First-principles data

Within r²SCAN, anticotunnite Li2O (under uniaxial strain of -0.5% in the [010] direction) is found to have a lowest zone-center optical phonon frequency (negative if imaginary) of 159.8 cm^-1, a one-third of the trace of the high-frequency dielectric tensor of 2.867 and a n_∞ (orientational average) of 1.693. When unstrained Li2O (Fm-3m) is measured, the electronic permittivity is 2.68 (infrared reflectivity) and the refractive index is 1.64 (at 590 nm). monoclinic GaVO4 (No. 12) was studied in HSE06, where its calculated bandgap energy equals 3.90 eV.